First-principles data

- SrCaRuO4 in I4mm: PBE lattice constant a 3.850 Å, lattice constant c 12.59 Å, density 5.209 g/cm³, mean distance to the nearest neighbour 2.088 Å
- KLiPbN2 in P-4m2: PBE lattice constant a 3.875 Å, lattice constant c 6.410 Å, density 4.851 g/cm³, mean distance to the nearest neighbour 2.359 Å
- ordered ZnS0.75Se0.25 in Pm, +1.5% uniaxial strain along [001]: r2SCAN lattice constant a 6.305 Å, lattice constant b 3.832 Å, lattice constant c 6.774 Å, density 4.430 g/cm³, mean distance to the nearest neighbour 2.349 Å, shortest distance from S to its first shell of neighbours 2.327 Å
- Ag3Cu3Sn2 in Pmm2, at 2.5 GPa: PBEsol lattice constant a 4.452 Å, lattice constant b 5.750 Å, lattice constant c 4.938 Å, density 9.872 g/cm³, mean distance to the nearest neighbour 2.737 Å, shortest distance from Ag to its first shell of neighbours 2.741 Å
- kesterite-type CZTSe: PBEsol lattice constant a 5.659 Å, lattice constant c 11.32 Å, density 5.747 g/cm³, mean distance to the nearest neighbour 2.418 Å, shortest distance from Se to its first shell of neighbours 2.384 Å, longest distance from Se to its first shell of neighbours 2.591 Å [expt.: a = 5.677, c = 11.338 Å (kesterite, X-ray diffraction), density 5.67 g/cm³]
- Rb6MnFeO5 in Cm: PBE+U lattice constant a 7.142 Å, lattice constant b 12.34 Å, lattice constant c 7.104 Å, β of the conventional cell 90.10 °
- Cs2CoZn2O4 in C2/c: PBE+U lattice constant a 15.90 Å, lattice constant b 6.860 Å, lattice constant c 5.898 Å, β of the conventional cell 101.1 °
- CuCo2BiO4 in C2/m, at 5 GPa: PBEsol lattice constant a 12.64 Å, lattice constant b 2.906 Å, lattice constant c 4.790 Å, density 8.652 g/cm³, mean distance to the nearest neighbour 1.951 Å, shortest distance from Cu to its first shell of neighbours 2.134 Å
- VOCl in Pmmn, +2.25% biaxial strain in the (001) plane: r²SCAN+D3(BJ) lattice constant a 3.395 Å, lattice constant b 3.824 Å, lattice constant c 7.708 Å, density 3.398 g/cm³, mean distance to the nearest neighbour 2.114 Å, shortest distance from V to its first shell of neighbours 1.981 Å [expt.: VOCl (orthorhombic layered oxyhalide (FeOCl type), Pmmn): a = 3.78, b = 3.3, c = 7.91 Å (on the paper's own axes); unstrained VOCl (FeOCl type, Pmmn): density 3.44 g/cm³ (298 K, pycnometer)]
- AgNiSn2 in P-3m1: PBE lattice constant a 4.149 Å, lattice constant c 5.486 Å, density 8.202 g/cm³, mean distance to the nearest neighbour 2.666 Å
- Li2MnF5 in C2/c, -1% uniaxial strain along [010]: PBEsol (remark: not the ground state) lattice constant a 10.02 Å, lattice constant b 4.909 Å, lattice constant c 7.429 Å, density 3.223 g/cm³, mean distance to the nearest neighbour 1.872 Å, shortest distance from F to its first shell of neighbours 1.839 Å [expt.: Li2MnF5 (C2/c): a = 10.016, b = 4.948, c = 7.408 Å (on the paper's own axes)]
- ZnIn6SiN8 in Pm: PBEsol lattice constant a 6.141 Å, lattice constant b 3.383 Å, lattice constant c 11.07 Å, density 6.458 g/cm³, mean distance to the nearest neighbour 2.022 Å, β of the conventional cell 90.01 °
- TaNb2AsO10 in Pm, -3% uniaxial strain along [010]: r2SCAN lattice constant a 3.925 Å, lattice constant b 3.654 Å, lattice constant c 12.82 Å, density 5.436 g/cm³, mean distance to the nearest neighbour 1.821 Å, shortest distance from As to its first shell of neighbours 1.654 Å
- ZrTiS2Se2 in P3m1, -4.5% biaxial strain in the (0001) plane: PBE+D3(BJ) lattice constant a 3.399 Å, lattice constant c 11.80 Å, density 5.077 g/cm³, mean distance to the nearest neighbour 2.498 Å, shortest distance from Zr to its first shell of neighbours 2.499 Å, longest distance from Zr to its first shell of neighbours 2.650 Å
- Li16Nb2N8O in R-3, -1.6% biaxial strain in the (0001) plane: PBE lattice constant a 5.879 Å, lattice constant c 25.81 Å, density 2.740 g/cm³, mean distance to the nearest neighbour 2.000 Å, shortest distance from O to its first shell of neighbours 2.011 Å, longest distance from O to its first shell of neighbours 2.012 Å [expt.: unstrained Li16Nb2N8O (R-3): a = 5.984 Å (single crystal, single-crystal diffraction)]
- PbTiO2S in Pmm2: PBEsol lattice constant a 3.737 Å, lattice constant b 4.866 Å, lattice constant c 4.376 Å, density 6.658 g/cm³, mean distance to the nearest neighbour 2.114 Å
- Mg14SiBi in Amm2, +1.5% biaxial strain in the (001) plane: PBE lattice constant a 10.37 Å, lattice constant b 6.585 Å, lattice constant c 10.85 Å, density 2.586 g/cm³, mean distance to the nearest neighbour 3.111 Å, shortest distance from Mg to its first shell of neighbours 3.051 Å
- WMoGeSi3 in Cm, +3% biaxial strain in the (001) plane: PBEsol lattice constant a 8.792 Å, lattice constant b 3.323 Å, lattice constant c 6.400 Å, density 8.422 g/cm³, mean distance to the nearest neighbour 2.627 Å, shortest distance from Mo to its first shell of neighbours 2.623 Å
- BaAl2ZrO6 in R32: PBE lattice constant a 5.402 Å, lattice constant c 13.32 Å, density 5.604 g/cm³, mean distance to the nearest neighbour 2.017 Å, shortest distance from Ba to its first shell of neighbours 2.514 Å, longest distance from Ba to its first shell of neighbours 2.888 Å
- Sc2Mn9Co3P7 in Pm: PBE lattice constant a 9.083 Å, lattice constant b 3.550 Å, lattice constant c 9.100 Å, β of the conventional cell 119.9 °
- Na2Zn2O3 in P21/c, -2.4% biaxial strain in the (100) plane: r2SCAN lattice constant a 5.828 Å, lattice constant b 5.735 Å, lattice constant c 5.781 Å, density 4.304 g/cm³, mean distance to the nearest neighbour 2.027 Å, shortest distance from Zn to its first shell of neighbours 1.930 Å
- Fe2AsBr in P-6m2, at 15 GPa: PBEsol lattice constant a 3.424 Å, lattice constant c 5.352 Å, density 8.143 g/cm³, mean distance to the nearest neighbour 2.349 Å, shortest distance from Br to its first shell of neighbours 2.473 Å, longest distance from Br to its first shell of neighbours 2.473 Å
- LuNiFeO4 in R3m, -1% biaxial strain in the (0001) plane: PBE lattice constant a 3.384 Å, lattice constant c 24.74 Å, density 7.175 g/cm³, mean distance to the nearest neighbour 1.965 Å, shortest distance from Fe to its first shell of neighbours 1.880 Å, longest distance from Fe to its first shell of neighbours 1.955 Å
- Gd2MnAlO6 in R-3: PBE lattice constant a 5.454 Å, lattice constant c 12.98 Å, density 7.337 g/cm³, mean distance to the nearest neighbour 1.997 Å, shortest distance from Al to its first shell of neighbours 1.914 Å, longest distance from Al to its first shell of neighbours 1.914 Å
- K5AuSb2 in R-3m: PBE lattice constant a 6.007 Å, lattice constant c 29.16 Å, density 3.478 g/cm³, mean distance to the nearest neighbour 3.264 Å
- vaterite calcium carbonate (Ama2 model), -1% biaxial strain in the (001) plane: PBE lattice constant a 8.441 Å, lattice constant b 6.482 Å, lattice constant c 4.652 Å, density 2.612 g/cm³, mean distance to the nearest neighbour 1.512 Å, shortest distance from Ca to its first shell of neighbours 2.365 Å [expt.: CaCO3 (Ama2): a = 8.472, b = 7.157, c = 4.127 Å (293 K, diffraction, on the paper's own axes); unstrained CaCO3 (calcite, R-3c): density 2.712 g/cm³ (298 K)]
- paraelectric lithium niobate in R-3c, -1.5% biaxial strain in the (11-20) plane: PBEsol lattice constant a 5.138 Å, lattice constant c 13.43 Å, density 4.740 g/cm³, mean distance to the nearest neighbour 1.950 Å, shortest distance from Nb to its first shell of neighbours 1.963 Å, longest distance from Nb to its first shell of neighbours 1.979 Å [expt.: unstrained LiNbO3 (R-3c): a = 5.138, c = 13.499 Å (diffraction); unstrained LiNbO3 (R3c): density 4.6 g/cm³]
- Pb2SbTaO6 in Amm2: PBEsol lattice constant a 8.132 Å, lattice constant b 6.181 Å, lattice constant c 6.118 Å, density 8.780 g/cm³, mean distance to the nearest neighbour 2.064 Å
- FeIrMn2 in Fm-3m: PBE lattice constant a 5.884 Å, density 11.67 g/cm³, mean distance to the nearest neighbour 2.548 Å, shortest distance from Mn to its first shell of neighbours 2.548 Å, longest distance from Mn to its first shell of neighbours 2.548 Å
- Nb6WC2N5 in P3m1: PBEsol lattice constant a 2.946 Å, lattice constant c 19.95 Å, density 9.246 g/cm³, mean distance to the nearest neighbour 2.196 Å
- Sr2TiSnO6 in Fm-3m: PBEsol lattice constant a 7.961 Å, density 5.764 g/cm³, mean distance to the nearest neighbour 2.126 Å, shortest distance from Ti to its first shell of neighbours 1.942 Å, longest distance from Ti to its first shell of neighbours 1.942 Å
- ordered Zr0.75Hf0.25O2 in Amm2, -1% uniaxial strain along [100]: PBE lattice constant a 3.579 Å, lattice constant b 7.271 Å, lattice constant c 10.54 Å, density 7.021 g/cm³, mean distance to the nearest neighbour 2.070 Å, shortest distance from Zr to its first shell of neighbours 2.069 Å